DFT results

| crystal | space group | system | functional | remark | result | experiment |
|---|---|---|---|---|---|---|
| In2Al4Ga2As5N3 | No. 6 | - | PET-MAD-S 1.6 (machine-learned potential) | - | energy of formation -0.41 eV per atom | - |
| InGaSeTe | P-6m2 | Si substituting for Ga, under -0.5% of biaxial strain in the (0001) plane (on the ordered crystal's own axes), 1 in 8 | SevenNet-0 (machine-learned potential) | doubtful: it includes the strain energy of another functional's geometry | substitution energy 0.60 eV | - |
| MoSSe | No. 160 | As-on-S substitution, ε_biaxial = -3%, strain plane (0001) in the ordered-cell basis, doping level 1/12 | r²SCAN+D3(BJ)-ATM | - | computed widest gap near the Fermi level 1.067 eV; computed gap between filled and empty levels 0.000 eV | MoSSe (Janus 1H monolayer, P3m1): optical gap 1.75 eV (monolayer, 77 K, photoluminescence) |
| GaAlAsSb | Pmm2 | Se substituting for Sb, 25% Se | DFT-PBEsol | - | lattice constant a 4.152 Å; lattice constant b 4.134 Å; lattice constant c 5.930 Å; mean distance from the doped site to its 4 nearest neighbours 2.588 Å; change in volume per atom -1.321 % | - |
| NbSnS4 | No. 10 | sheet, 2L | PBE+D3(BJ) | - | work function 5.71 eV | - |
| zirconium germanate(100) surface | No. 119 | 7.7 Å thick layer | r²SCAN+rVV10 | doubtful: it includes the strain energy of another functional's geometry | surface energy 1.09 J/m² | - |
| B3N2As | Imm2 | (100) surface, 8.6 Å film | BLYP | - | computed smallest direct gap 1.841 eV | - |
| antifluorite diiridium phosphide(111) surface | - | 6.5 Å thick layer | rev-vdW-DF2 | doubtful: it includes the strain energy of another functional's geometry | surface energy 2.18 J/m² | - |
| InAlAsP | No. 25 | neutral In-site vacancy, pure-element reservoirs, 32-atom supercell | PW91 | doubtful: it includes the strain energy of another functional's geometry | defect formation energy 3.27 eV | - |
| Rh2CdGe3 | Fmm2 | - | DFT (LDA) | - | energy of formation -0.27 eV per atom | - |
| HfSeTe | - | neutral Te antisite on the Se site in a sheet, cell size N_atoms = 36 | RPBE | - | work function 4.60 eV | - |
| RbAg4In6 | P-6m2 | Hg substituting for Ag (9-fold site), 12.5% Hg | DFT-r2SCAN | - | lattice constant a 8.222 Å; lattice constant c 4.646 Å; mean distance from the doped site to its 9 nearest neighbours 3.015 Å; change in volume per atom 1.797 % | - |
| ordered Sn0.25Si0.75(11-20) surface | No. 160 | 8.1-Å-thick slab passivated with hydrogen | HSEsol | - | ionization potential 5.05 eV | - |
| ordered Ge1.5Si1.5N4 | No. 44 | neutral Si antisite on the Ge site (4-fold site), cell size N_atoms = 28 | DFT-PBE | - | mean outward shift of the defect site's first shell of neighbours -0.076 Å; largest shift of a host atom 0.077 Å | - |
| 4H-silicon carbide | - | - | HSE06@PBE | - | computed smallest direct gap 4.431 eV | SiC (3C, F-43m): smallest direct gap 6.0 eV (298 K) |
| ordered Mg0.5Zn0.5Se | - | (11-20) film, around 8 Å thick, {110} surface in the parent cubic setting, substitutional Te on the outermost Se sites | DFT-HSE06 | - | computed band gap 3.18 eV | - |
| C15 ZrNi2 | - | neutral Ni antisite on the Zr site, supercell of 24 atoms, under nickel-rich conditions | DFT (LDA) | doubtful: it includes the strain energy of another functional's geometry | defect formation energy -1.02 eV | - |
| B1 indium nitride(001) surface | - | 13.9 Å thick layer | PW91 | - | work function 4.23 eV | - |
| Hf2ZrTi2N5 | C2/m | neutral N vacancy (next to 2 Hf, 2 Ti and 2 Zr), 30-atom cell | DFT-PBEsol | - | density of states within about 0.4 eV of the Fermi level 0.399 states/eV per atom | - |
| C40 VSi2 | P6422 | (0001) surface, 12.6 Å film | DFT-r2SCAN | doubtful: it includes the strain energy of another functional's geometry | surface energy 2.09 J/m² | - |
| Rh2O3(II)-type alumina | - | - | rigid-ion Morse (force field) | - | volume 8.2 Å³ per atom | Al2O3 (R-3c): volume 8.48 Å³/atom (diffraction) |
| ordered GaSe0.5S0.5 | No. 8 | sheet, 4L | r²SCAN+D3(BJ) | doubtful | mean electron mass 0.38 electron masses | - |
| Sc4YN5 | C2/m | neutral Y vacancy, 50-atom cell, from the pure elements | DFT-r2SCAN | - | defect formation energy 9.17 eV | - |
| MoSeTe | No. 186 | sheet, 1 monolayer | PBE0 | - | computed smallest direct gap 2.392 eV | - |
| V5B2Si | No. 69 | O-on-B substitution, 1 of 8 replaced | TPSS | doubtful: it includes the strain energy of another functional's geometry | substitution energy -0.66 eV | - |
| LaY2LuO6 | No. 156 | neutral La antisite on the Y site (4-fold site), cell size N_atoms = 30 | DFT-r2SCAN | - | computed widest gap near the Fermi level 4.204 eV; computed gap between filled and empty levels 4.204 eV | - |
| ordered TiSi0.5Ge0.5 | No. 47 | neutral Ge-site vacancy, cell size N_atoms = 32 | DFT (LDA) | - | density of states within about 0.4 eV of the Fermi level 0.711 states/eV per atom | - |
| Si7C | No. 38 | neutral O at an interstitial site, cell size N_atoms = 32 | DFT-r2SCAN | - | largest shift of a host atom 0.386 Å | - |
| zincblende gallium nitride | No. 216 | - | HSE06@PBE | - | computed smallest direct gap 3.017 eV | band gap 3.3 eV (cubic) |
| Hf4C3N | No. 65 | - | DFT-PBEsol | - | lattice constant a 6.483 Å; lattice constant b 9.165 Å; lattice constant c 3.242 Å | - |
| Ga2AlP2As | Cm | (010) surface, 7.8 Å film | PBE0@PBE | - | computed smallest direct gap 2.765 eV | - |
| RuCoNi2Si8 | No. 123 | neutral Ni-site vacancy, cell size N_atoms = 24 | DFT-PBE | - | density of states within about 0.4 eV of the Fermi level 0.311 states/eV per atom | - |